Computed values

## B2InPt7 [C222, No. 21]
DFT (r2SCAN) results
K_0: 232 GPa

## CrB3 [R-3m]
DFT (r2SCAN) results
K_0: 197 GPa

## Ag2Mg9Y3 [Immm, No. 71]
DFT (r2SCAN) results
K_0: 48 GPa

## GeLa3N [Pm-3m, No. 221]
r2SCAN+rVV10 results
K_0: 79 GPa

## CrCuGa2Rh4 [P4/mmm, No. 123]
DFT (r2SCAN) results
K_0: 214 GPa

## Ca2Pd4Ge3Si [P-4m2]
DFT (r2SCAN) results
K_0: 101 GPa

## Al6Ga2Ni [Immm, No. 71]
DFT (r2SCAN) results
K_0: 87 GPa

## C2GaTa4 [Cmcm, No. 63]
DFT (r2SCAN) results
K_0: 250 GPa

## chromium aluminium carbide [R-3m, No. 166]
DFT (r2SCAN) results
K_0: 146 GPa
experiment: Cr2AlC (MAX phase, P63/mmc): bulk modulus 165 GPa

## H2I2O3Pb3 [C2/m, No. 12]
DFT (r2SCAN) results
K_0: 16 GPa

## Sr2Zn5Ga [Cmcm]
DFT (r2SCAN) results
K_0: 50 GPa

## LaScZnGa [F-43m]
DFT (r2SCAN) results
K_0: 65 GPa

## nickel monoaluminide [P213, No. 198]
DFT (r2SCAN) results
K_0: 170 GPa
experiment: NiAl (Pm-3m): bulk modulus 158 GPa

## Ca2Te3Y [Immm, No. 71]
r2SCAN+rVV10 results
K_0: 50 GPa

## Ni4VZn [C2/m, No. 12]
DFT (r2SCAN) results
K_0: 208 GPa

## Bi2CZr2 [R-3m, No. 166]
r2SCAN+rVV10 results
K_0: 58 GPa

## Co2NiZr8 [C2/m, No. 12]
DFT (r2SCAN) results
K_0: 109 GPa

## Sc4Ga2O [P21/m]
DFT (r2SCAN) results
K_0: 76 GPa

## VPt12Ga3 [P4/mmm]
DFT (r2SCAN) results
K_0: 242 GPa

## Co3Hf2V [R-3m, No. 166]
DFT (r2SCAN) results
K_0: 200 GPa

## Ag2Pt7Y3 [R-3m, No. 166]
DFT (r2SCAN) results
K_0: 165 GPa

## LaRuIrP2 [P4/nmm]
DFT (r2SCAN) results
K_0: 172 GPa

## BaAu2BiSb [P21/m]
r2SCAN+rVV10 results
K_0: 68 GPa

## B3Ba3CrO9 [R-3, No. 148]
r2SCAN+U results
K_0: 95 GPa

## Pd5Pt4Zn4 [I4/m, No. 87]
DFT (r2SCAN) results
K_0: 189 GPa

## C13H20O2 [Cc, No. 9]
r2SCAN+rVV10 results
K_0: 11 GPa

## Nb2Zn3Ga [R-3m]
DFT (r2SCAN) results
K_0: 158 GPa

## Al9Mn2 [P21/c, No. 14]
DFT (r2SCAN) results
K_0: 75 GPa

## GeNb2 [I4/mcm, No. 140]
DFT (r2SCAN) results
K_0: 189 GPa

## monoclinic BIT
DFT (r2SCAN) results
K_0: 84 GPa

## YPt6Zn [P4/mmm]
DFT (r2SCAN) results
K_0: 207 GPa

## Zn2SiSe4 [I-42m]
DFT (r2SCAN) results
K_0: 43 GPa